DFT results

crystal & space group & method & remark & result & expt. \\
\hline
C$_{7}$H$_{10}$BrNO$_{4}$S & P-1, #2 & r2SCAN+rVV10 & - & calculated direct band gap 4.38 eV & - \\
WMoTe$_{2}$S$_{2}$ & P-6m2, #187 & HSE06 & - & calculated direct band gap 0.38 eV; bandgap calculated with spin–orbit coupling (SOC) 0.11 eV; calculated lowest direct energy gap with spin–orbit effects 0.20 eV & - \\
Cu$_{2}$CoO$_{3}$ & Pmmn, #59 & GW (G₀W₀@r2SCAN) & - & calculated direct band gap 1.94 eV; Z factor at the valence band edge 0.59; Z factor at the conduction band edge 0.62 & Cu2CoO3 (Pmmn): band gap 1.34 eV (nanostructure, diffuse reflectance) \\
ScMoF$_{6}$ & Fm-3m, #225 & HSE06 & - & calculated direct band gap 4.16 eV & - \\
Sm$_{2}$PdO$_{4}$ & Cmce, #64 & HSE06 & 4f levels left out & calculated direct band gap 1.77 eV & - \\
BaGa$_{2}$ZrCl$_{8}$ & P2/m, #10 & HSE06 & - & calculated direct band gap 3.00 eV; bandgap calculated with spin–orbit coupling (SOC) 2.90 eV & - \\
LaInGeS$_{4}$ & P2$_{1}$, #4 & HSE06 & - & calculated direct band gap 2.36 eV; bandgap calculated with spin–orbit coupling (SOC) 2.16 eV & - \\
Er$_{2}$(CO$_{3}$)$_{3}$ & I2$_{1}$3, #199 & HSE06 & 4f levels left out & calculated direct band gap 7.93 eV & - \\
C$_{16}$H$_{11}$N$_{3}$O$_{2}$ & P-1, #2 & r2SCAN+rVV10 & - & calculated direct band gap 1.18 eV & - \\
Rb$_{2}$InHCl$_{6}$ & Cm, #8 & HSE06 & - & calculated direct band gap 4.86 eV; bandgap calculated with spin–orbit coupling (SOC) 4.79 eV & - \\
C$_{4}$H$_{8}$Cl$_{3}$GaO & P2$_{1}$/m, #11 & HSE06 & - & calculated direct band gap 6.65 eV; bandgap calculated with spin–orbit coupling (SOC) 6.56 eV & - \\
SrBiO$_{3}$ & R3, #146 & GW (G₀W₀@r2SCAN) & - & calculated direct band gap 3.41 eV; Z factor at the valence band edge 0.75; Z factor at the conduction band edge 0.77; bandgap calculated with spin–orbit coupling (SOC) 3.34 eV; calculated lowest direct energy gap with spin–orbit effects 3.40 eV & - \\